YAG (Y3Al5O12) (space group Ia-3d, no. 230); BEEF-vdW; a-axis length: 12.135 Å; vs measured: a = 12 Å (cubic)
Ba2B6O9(OH)4 (space group P2_1, no. 4); LDA; ΔEf: -2.59 eV atom⁻¹
rock-salt NaBr (space group Fm-3m, no. 225); r²SCAN+D4; highest zone-center phonon frequency with LO-TO splitting: 210 cm⁻¹; ωLO(q → 0): 210 cm⁻¹; vs measured: zone-centre LO phonon 207 cm⁻¹
MgNi3C (space group Pm-3m, no. 221); revPBE; a-axis length: 3.843 Å; vs measured: a = 3.812 Å (powder)
NaCl-type LaS; revPBE+D3; effective isotropic shear modulus μ: 41.6 GPa; isotropic Young's modulus: 108 GPa; isotropic Poisson's ratio: 0.296; single-crystal elastic constant C11: 226 GPa; single-crystal elastic constant C12: 19.3 GPa; single-crystal elastic constant C13: 19.3 GPa
Cu2NiSn (space group Fm-3m, no. 225); r2SCAN; E_coh: 3.83 eV atom⁻¹
B2 LaMg; HSEsol; ΔEf: -0.15 eV atom⁻¹; vs measured: formation enthalpy -24.3 kJ/mol (298 K)
green phase BaEr2CuO5; revPBE (remark: 4f moments left out); Cu spin moment: 0.54 μB
L21 Ni2VGa; revPBE; volume per atom: 12.4 Å3/atom; vs measured: volume 12.23 Å³/atom (diffraction)
K2Si2O5 (space group Cc); optB86b-vdW; ΔEf: -2.65 eV atom⁻¹; vs measured: formation enthalpy -2508.7 kJ/mol (monoclinic, 298 K)
marcasite-type OsP2; HSE06, corrected for spin-orbit coupling; ΔEf: -0.68 eV atom⁻¹; vs measured: formation enthalpy -33 kcal/mol (298 K)
YVO4 (space group I41/amd), on the r2SCAN structure; mTASK; theoretical E_gap: 4.16 eV; vs measured: band gap 3.5 eV
α-PdSn2; LDA; volume per atom: 20.8 Å3/atom; vs measured: volume 21.37 Å³/atom (diffraction)
delta-TaN; r²SCAN+D4; volume per atom: 10.6 Å3/atom; vs measured: TaN (P6/mmm): volume 11.31 Å³/atom (diffraction)
β-AgI (space group P6_3mc, no. 186); vdW-DF3-opt2; ΔEf: -0.17 eV atom⁻¹; vs measured: formation enthalpy -62 kJ/mol (hexagonal, 298 K)
chalcopyrite MnGeP2; optB86b-vdW; volume per atom: 20.0 Å3/atom
rock-salt EuTe; vdW-DF2; vL: 3.14 km/s; transverse sound velocity vt: 1.88 km/s; Debye temperature TD: 181 K; vs measured: Debye temperature 189 K (single crystal, from elastic constants, from ultrasonic elastic constants at 77.6 K)
Sr2InNbO6 (space group P21/c); r²SCANh; εs: 24.3; vs measured: Sr2InNbO6 (phase not stated): static permittivity 26 (ceramic, microwave frequency)
cubic Ag2MoO4, on the r2SCAN structure; HSE06; theoretical E_gap: 3.60 eV; vs measured: optical gap 3.38 eV (the highest of five samples, the lowest being 3.30 eV, at an unstated temperature, by diffuse reflectance, on a powder)
wurtzite GaN; OFR2; bulk elastic modulus: 187 GPa; vs measured: bulk modulus 210 GPa (isotropic average of measured elastic constants)
spinel CdCr2S4 (space group Fd-3m, no. 227); PBE+D3 (remark: D3 may have made this false); Cr spin moment: 2.68 μB; vs measured: ordered moment 3 μB (normal cubic spinel, single crystal, for Cr, 2 K, SQUID magnetometry)
chalcopyrite ZnGeP2 (space group I-42d, no. 122); optB88-vdW; bulk elastic modulus: 74 GPa; vs measured: bulk modulus 79 GPa (energy-dispersive x-ray diffraction in a diamond anvil cell)
D022 NbAl3 (space group I4/mmm, no. 139); B3LYP; a-axis length: 3.853 Å; cell parameter along the c axis: 8.673 Å; vs measured: a = 3.845, c = 8.601 Å (D0_22)
La3LuSe6 (space group Pnnm); B3LYP; a-axis length: 15.006 Å; unit cell dimension b: 18.040 Å; cell parameter along the c axis: 4.240 Å; vs measured: a = 14.62, b = 17.574, c = 4.154 Å (single crystal, 193 K, single-crystal X-ray diffraction, on the paper's own axes)
K3Mo10O30 (space group C2/m, no. 12); PBE; vL: 4.39 km/s; transverse sound velocity vt: 2.57 km/s; Debye temperature TD: 295 K; vs measured: K0.30MoO3 (alloy, C2/m): Debye temperature 320 K (calorimetric, low-temperature specific heat)
Sm2O3 (space group C2/m, no. 12); HSE06+D3; ΔEf: -3.64 eV atom⁻¹; vs measured: formation enthalpy -1823.6 kJ/mol (monoclinic, 298 K)
NdTe2 (space group P4/nmm, no. 129); rVV10; a-axis length: 4.581 Å; cell parameter along the c axis: 9.202 Å; vs measured: a = 4.377, c = 9.06 Å (Cu2Sb type)
monoclinic CdSiO3; vdW-DF2; volume per atom: 13.7 Å3/atom; vs measured: volume 12.62 Å³/atom (293 K, diffraction)
Ba3Er2P4S16 (space group Pbcn), on the r2SCAN structure; LC-ωPBE (remark: 4f levels left out); theoretical min. direct gap: 8.56 eV
kyawthuite (BiSbO4); r2SCAN; theoretical min. direct gap: 3.41 eV
tetragonal BaTiO3 (space group P4mm, no. 99); r²SCANh; theoretical min. direct gap: 3.57 eV; vs measured: smallest direct gap 3.13 eV (tetragonal, single crystal, 298 K, from k^2 extrapolation, optical absorption edge)
β-Ga2O3 (space group C2/m, no. 12); PBEsol; a-axis length: 12.278 Å; unit cell dimension b: 3.047 Å; cell parameter along the c axis: 5.811 Å; beta: 103.72 °; vs measured: a = 4.982, c = 13.433 Å (298 K, on the paper's own axes)